Crystal; Symmetry; Case; Functional; Remark; Result; measured
trigonal BaO8SnV2; P-3m1, no. 164; -; PET-OMat-S (machine-learned potential); -; lowest zone-centre optic mode frequency (negative when imaginary) -31.87 1/cm; -
rhombohedral AgHg3Mg2; R-3m, no. 166; -; rSCAN; -; electronic DOS in a window of about ±0.4 eV centered on the Fermi energy 0.305 states/eV per atom; -
tetragonal Au3Ta; P4/mmm, no. 123; -; HISS; -; calculated electronic band gap 0.00 eV; -
cubic BaMg3Te4; Pm-3m, no. 221; -; DFT (LDA); -; volume per atom 30.3 A^3/atom; -
triclinic Ge2PbSi8Sn; P1, no. 1; +2.4% biaxial strain in the (010) plane, other dimensions held; PET-OMat-S (machine-learned potential); -; "strain energy per atom 13.03 meV/atom; avg. in-plane stress (+ = tension) 3.547 GPa"; -
trigonal AlGa7Se8; P3m1, no. 156; -; rVV10; -; electron effective mass 0.08 m_e; -
rhombohedral AlGa5InSb7; R3m, no. 160; -; TASK; -; calculated electronic band gap 0.53 eV; -
CaInGeH; P3m1; -; SevenNet-0 (machine-learned potential); -; ΔEf -0.33 eV per atom; -
β-O3Te; -; +2% uniaxial strain along [0001]; DFT-r2SCAN; -; volume per atom 11.6 A^3/atom; unstrained O3Te (R-3c): volume 11.35 Å³/atom (diffraction)
monoclinic HgSe2Zn; Cm, no. 8; -; DFT (LDA); -; ΔEf -0.43 eV per atom; -
EuMg6In2; P4/mmm; -; DFT-HSE06; without LO-TO splitting; highest Γ-point phonon frequency 242 1/cm; -
orthorhombic SeSn4Te3; Pmmm, no. 47; -; MACE-MPA-0 (machine-learned potential); -; volume per atom 31.5 A^3/atom; -
rhombohedral C2NbV2; R-3m, no. 166; -; MACE-MPA-0 (machine-learned potential); -; incompressibility 230 GPa; -
tetragonal AsCaHMg; P4/nmm, no. 129; -; DFT-HSE06; -; ΔEf -0.85 eV per atom; -
stannite Cu2S4SnZn; -; -; DFT-PBEsol; -; incompressibility 79 GPa; Cu2S4SnZn (ordered kesterite, I-4): bulk modulus 74 GPa (300 K, high-pressure powder XRD)
orthorhombic IrMoRhV; Pmmm, no. 47; -; HSEsol; -; "electronic DOS in a window of about ±0.2 eV centered on the Fermi energy 0.643 states/eV per atom; mean Fermi speed 6.251 10⁵ m/s"; -